formula, symmetry, system, measured, method, remark, ionization energy (IE) calculated with the DD-RSH-CAM hybrid functional [eV], electron affinity (EA) from the DD-RSH-CAM hybrid functional [eV]
AgMg2GaSe4, "I-42m, No. 121", "(1 1 0)-oriented surface, atoms: as cut, against: ZnSe", -, "DD-RSH-CAM, as a correction to r2SCAN", from the mean of two faces 1.0 eV apart, 6.09, 2.92
Ba2SrTi2O7, "I4/mmm, No. 139", (1 1 0)-oriented surface, -, "DD-RSH-CAM, as a correction to r2SCAN+rVV10", -, 7.09, 2.50
Ba2Zn(PO4)2, "C2/m, No. 12", (0 0 1)-oriented surface, -, "DD-RSH-CAM, as a correction to r2SCAN", -, 8.65, 0.56
CaNbO4, "P-1, No. 2", (1 1 0)-oriented surface, -, "DD-RSH-CAM, as a correction to r2SCAN+rVV10", -, 8.34, 1.97
cristobalite-type BAsO4, I-4, (100) surface, -, "DD-RSH-CAM, as a correction to r2SCAN+rVV10", -, 13.08, 3.61
CaAlSiN3 (calcium aluminum silicon nitride), "P21, No. 4", (1 0 1)-oriented surface, -, "DD-RSH-CAM, as a correction to r2SCAN", -, 6.06, 0.29
TlBO3, "R-3c, No. 167", (10-14)-oriented surface, -, "DD-RSH-CAM, as a correction to r2SCAN+rVV10", -, 8.72, 5.33
Ca3Ga2O6, "I4/mmm, No. 139", (0 0 1)-oriented surface, -, "DD-RSH-CAM, as a correction to r2SCAN", -, 6.52, 1.74
SbB3O6, C2, (001) surface, -, "DD-RSH-CAM, as a correction to r2SCAN", -, 8.68, 1.66
HgBeS2, "I-42d, No. 122", (1 1 0)-oriented surface, -, "DD-RSH-CAM, as a correction to r2SCAN+rVV10", -, 6.64, 3.65
YAlN2, "Pmc21, No. 26", (1 1 0)-oriented surface, -, "DD-RSH-CAM, as a correction to r2SCAN", -, 4.01, 0.93
Ca3TeO6 (tricalcium tellurate), "P21/c, No. 14", (0 0 1)-oriented surface, -, "DD-RSH-CAM, as a correction to r2SCAN+rVV10", from the mean of two faces 1.0 eV apart; about 1.6 eV less on a face of like energy, 7.70, 0.08
rock-salt CaO, Fm-3m, (100) surface, CaO (Fm-3m): electron affinity 0.8 eV (approximate), "DD-RSH-CAM, as a correction to r2SCAN+rVV10", -, 5.88, -1.19
chalcopyrite AgInS2, I-42d, (101) surface, -, "DD-RSH-CAM, as a correction to r2SCAN+rVV10", -, 6.64, 4.60
NaBa2IO6, Fm-3m, (111) surface, -, "DD-RSH-CAM, as a correction to r2SCAN+rVV10", -, 6.08, -0.42
BaCa2MgSi2O8, "P-3, No. 147", (0001)-oriented surface, -, "DD-RSH-CAM, as a correction to r2SCAN", about 1.7 eV less on a face of like energy, 8.10, -0.70
CsK2Ho(PO4)2, "P-3m1, No. 164", (0001)-oriented surface, -, "DD-RSH-CAM, as a correction to r2SCAN+rVV10", 4f levels left out, 8.17, -1.21
orthorhombic ZnGeN2, Pna21, "(010) surface, atoms: as cut", -, "DD-RSH-CAM, as a correction to r2SCAN+rVV10", -, 6.71, 2.90
Mg3ZnS4, "P-43m, No. 215", (1 1 0)-oriented surface, -, "DD-RSH-CAM, as a correction to r2SCAN", from the mean of two faces 0.3 eV apart, 7.76, 2.65
GaSb (gallium(III) antimonide), -, (1 1 0)-oriented surface, "ionisation energy 4.91 eV ((110) face), electron affinity 4.06 eV (single crystal, (110) face, photoelectric threshold minus gap)", "DD-RSH-CAM, as a correction to r2SCAN+rVV10", -, 4.70, 3.59
double perovskite strontium aluminum tantalate, "Fm-3m, No. 225", (1 0 0)-oriented surface, -, "DD-RSH-CAM, as a correction to r2SCAN+rVV10", from the mean of two faces 2.1 eV apart; about 0.8 eV more on a face of like energy, 6.67, 0.08
clinopyroxene calcium magnesium disilicate, -, (1 1 0)-oriented surface, -, "DD-RSH-CAM, as a correction to r2SCAN", -, 10.09, 0.83
NaTl3Se4, "P4/mcc, No. 124", (1 1 0)-oriented surface, -, "DD-RSH-CAM, as a correction to r2SCAN+rVV10", about 1.3 eV more on a face of like energy, 4.99, 3.36
2H-carborundum, -, (10-10)-oriented surface, "SiC (6H, P63mc): electron affinity 3.7 eV (300 K); SiC (cubic, F-43m): ionisation energy 7 eV (photoemission threshold)", "DD-RSH-CAM, as a correction to r2SCAN+rVV10", -, 6.26, 2.83
Ca5CdO6, "C2/m, No. 12", (1 3 1)-oriented surface, -, "DD-RSH-CAM, as a correction to r2SCAN", -, 5.94, -0.15
Zn2SiS4, I-42m, (112) surface, -, "DD-RSH-CAM, as a correction to r2SCAN", from the mean of two faces 0.8 eV apart, 8.45, 3.61